First-principles data

[HSE03] CdGaSbS in R3m, -0.8% biaxial strain in the (11-20) plane: calculated direct band gap = 0.713 eV
[PBE0] In₅AlP₄Sb₂ in P3m1, -1.5% uniaxial strain along [1-100] (remark: doubtful): calculated direct band gap = 0.390 eV
[HSE06 hybrid DFT] Cd₃ZnSe₄ in R3m: calculated direct band gap = 1.565 eV
[r2SCAN meta-GGA] 3C-aluminium nitride, at 4 GPa: calculated direct band gap = 5.070 eV; vs experiment: AlN (F-43m): smallest direct gap 5.93 eV (film, spectroscopic ellipsometry)
[HSE12] InAlS₂ in C2/c, on the lattice of InAlSe2: calculated direct band gap = 1.870 eV
[r2SCAN meta-GGA] Ag₂CdGeS₃Se in Cm: calculated direct band gap = 0.772 eV
[HSE06 hybrid DFT] Li₄Cl₃Br in Pm3̄m, +1.2% biaxial strain in the (001) plane: calculated direct band gap = 7.194 eV, strain-induced change in total energy = 0.842 meV per atom, mean biaxial stress (tension positive) = 0.615 GPa
[DFT (PBEsol)] CaLiP in P6₃/mmc: calculated direct band gap = 1.427 eV
[HSE12s] Al2PAs in P-4m2, at 2 GPa: calculated direct band gap = 2.072 eV
[DFT (PBEsol)] ZnSiO₃ (zinc metasilicate) in Amm2: calculated direct band gap = 2.877 eV
[r2SCAN meta-GGA] chalcopyrite magnesium silicon arsenide: calculated direct band gap = 1.524 eV; vs experiment: band gap 1.83 eV
[HSE06 hybrid DFT] ScSn₂TaO₆ in Amm2: calculated direct band gap = 3.462 eV
[HSE06 hybrid DFT] Ca₂AuSb in Fm3̄m: calculated direct band gap = 0.357 eV
[r²SCAN0] SnGe₂Si₅ in P4̄2m: calculated direct band gap = 1.419 eV
[HISS+SOC] AuCuHgSnS4 in I-4: calculated direct band gap = 0.864 eV, hole conductivity effective mass (directional harmonic mean) = 0.320 m_e
[r2SCAN meta-GGA] TiPd₂O₆ in P3̄1m, on the lattice of ZrPd2O6: calculated direct band gap = 1.019 eV
[SOGGA11-X] K6OTe2 in P-3m1: calculated direct band gap = 4.110 eV
[DFT (PBEsol)] NaLiSn2Br6 in R3, on the lattice of NaLiSn2Cl6: calculated direct band gap = 2.710 eV
[DFT (PBEsol)] MgPbC₄N₄S₄ in I4̄, on the lattice of MgHgC4N4S4: calculated direct band gap = 2.599 eV
[HSE06 hybrid DFT] BeMg₃S₄ in I4̄2m: calculated direct band gap = 4.510 eV
[rev-vdW-DF2] Ag₂PbBr₄ in C2/m: calculated direct band gap = 2.436 eV
[PBE0] chalcopyrite ZnGeAs2 in I-42d: calculated direct band gap = 1.623 eV; vs experiment: band gap 1.15 eV (chalcopyrite, 300 K)
[GLLB-SC] GaAl₂P₃ in I4̄m2: calculated direct band gap = 2.972 eV
[HSE06 hybrid DFT] LiBiS₂ in R3̄m, -1.5% biaxial strain in the (0001) plane: calculated direct band gap = 2.114 eV
[PBEsol+U+SOC] BeZnSeTe in Pmm2, +1.5% uniaxial strain along [001], other dimensions held: calculated direct band gap = 1.304 eV
[HSE06 hybrid DFT] AgCuIn₂Te₄ in I4̄2m, -1% biaxial strain in the (001) plane: calculated direct band gap = 0.742 eV, strain-induced change in total energy = 1.074 meV per atom, mean biaxial stress (tension positive) = -0.541 GPa
[evGW0@r²SCAN] SrZnOTe in P6₃mc: calculated direct band gap = 3.356 eV
[HSE06 hybrid DFT] TiSn₃S₅Se₃ in P3m1: calculated direct band gap = 1.052 eV, hole conductivity effective mass (directional harmonic mean) = 0.624 m_e
[r²SCANh] GeP (germanium monophosphide) in P3̄m1: calculated direct band gap = 1.335 eV; vs experiment: GeP (C2/m): band gap 0.9 eV
[SCAN0] Be₃MgTe₄ in P4̄3m: calculated direct band gap = 3.604 eV
[HSE06 hybrid DFT] PdTeO₃ in P2₁/m, -0.5% biaxial strain in the (001) plane: calculated direct band gap = 2.409 eV
[HSE06 hybrid DFT] Rb2K2BeAsP in R3m: calculated direct band gap = 1.575 eV